Computed values

As measured, CrB4 (Immm) has a volume of 7.48 Å³/atom (293 K, diffraction). When CrB4 (No. 58) is calculated with MACE-MPA-0 (machine-learned potential), the V/N is 7 Å3/atom.
When SrB6 (No. 221) (uniaxially strained by -0.8% along [110]) is calculated with GGA-PBEsol, the V/N is 10 Å3/atom.
We ran PET-OMat-S (machine-learned potential) on H2MnFeO4 (No. 26) and found that its V/N is 9 Å3/atom.
When SnSiGe2 (P-4m2) (+0.75% biaxial strain in the (100) plane) is calculated with GFN1-xTB (tight binding), the V/N is 25 Å3/atom.
When Sn2Pb3SSe4 (Cm) is calculated with GGA-PBEsol, the V/N is 27 Å3/atom.
We ran PBE+D3(BJ) on As2P5I3 (No. 8) and found that its V/N is 26 Å3/atom.
When In4Te2SeS (No. 156) ((0001) biaxial strain, ε = -0.5%) is calculated with PBE+D3(BJ), the V/N is 31 Å3/atom.
We ran vdW-DF-cx on Ge2Sc2Te5 (No. 164) (P-3m1-type order, 0% pairs of dissimilar atoms) and found that its V/N is 27 Å3/atom.
When Ti3CN2 (No. 164) is calculated with CHGNet 0.3.0 (machine-learned potential), the V/N is 10 Å3/atom.
When NaLiNbSe2 (No. 156) is calculated with PET-OMat-S (machine-learned potential), the V/N is 22 Å3/atom.
When RbK5Cl6 (C2/m) is calculated with PET-MAD-S 1.6 (machine-learned potential), the V/N is 32 Å3/atom.
We ran MEAM (force field) on Fe2CoNi2 (No. 166) ((0001) biaxial strain, ε = +0.75%) and found that its V/N is 11 Å3/atom.
We ran MACE-MPA-0 (machine-learned potential) on B2 HfPd and found that its V/N is 18 Å3/atom.
When In2Ga2NAs3 (No. 6) is calculated with GGA-PBEsol, the V/N is 22 Å3/atom.
We ran GGA-PBEsol on Si5C3 (No. 8) ((001) biaxial strain, ε = -0.8%) and found that its V/N is 12 Å3/atom.
We ran GGA-PBEsol on Cd2PtZn (No. 123) ((001) biaxial strain, ε = -3.6%) and found that its V/N is 17 Å3/atom.
When Y2PTe2S (No. 164) (at 4 gigapascals) is calculated with PET-OMat-S (machine-learned potential), the V/N is 23 Å3/atom.
When Ga4P3As (No. 8) (uniaxially strained by -3% along [010]) is calculated with GFN1-xTB (tight binding), the V/N is 22 Å3/atom.
When SmLuCl6 (P-6) is calculated with GGA-PBEsol, the V/N is 23 Å3/atom.
Measurements on unstrained TlO4Cl (F-43m) find a volume of 18.36 Å³/atom (diffraction). We ran LDA on TlO4Cl (No. 216) ((110) biaxial strain, ε = +2.25%) and found that its V/N is 17 Å3/atom.
Measurements on ReSTe (F-43m) find a volume of 21.19 Å³/atom (diffraction). We ran r²SCAN+D3(BJ) on ReSTe (P-6m2) and found that its V/N is 21 Å3/atom.
We ran SevenNet-0 (machine-learned potential) on W2AlN3 (No. 71) and found that its V/N is 10 Å3/atom.
As measured, unstrained CuAlO2 (R-3m) has a volume of 10.04 Å³/atom (diffraction). We ran rigid-ion Morse (force field) on 3R-CuAlO2 ((0001) biaxial strain, ε = -2.4%) and found that its V/N is 9 Å3/atom.
As measured, TiZn3 (Pm-3m) has a volume of 15.20 Å³/atom (diffraction). We ran LDA on L12 TiZn3 (No. 221) and found that its V/N is 14 Å3/atom.
We ran SevenNet-0 (machine-learned potential) on Cd2SSe (R3m) and found that its V/N is 28 Å3/atom.
When Fe2ZrSi2 (No. 139) is calculated with MACE-MPA-0 (machine-learned potential), the V/N is 14 Å3/atom.
When CdAl2HfO6 (No. 164) ((0001) biaxial strain, ε = -1.5%) is calculated with LDA, the V/N is 11 Å3/atom.
When Mn2P2S3Se3 (No. 146) is calculated with r²SCAN+rVV10, the V/N is 22 Å3/atom.
Experiment gives unstrained CdGa2S4 (I-4) a volume of 22.37 Å³/atom (diffraction). We ran PET-MAD-S 1.6 (machine-learned potential) on defect chalcopyrite CdGa2S4 (I-4) (-1.5% uniaxial strain along [100]) and found that its V/N is 23 Å3/atom.
When Bi2RuFeO6 (R3) (-1.2% biaxial strain in the (0001) plane) is calculated with GGA-PBE (remark: not the ground state), the V/N is 13 Å3/atom.
As measured, NbN (Fm-3m) at ambient pressure has a volume of 10.52 Å³/atom (diffraction). We ran GGA-PBE on δ-NbN (at 8 gigapascals) and found that its V/N is 11 Å3/atom.
In experiments on HfN (Fm-3m), the volume is 11.53 Å³/atom (diffraction). When rock-salt HfN (Fm-3m) is calculated with GGA-PBE, the V/N is 12 Å3/atom.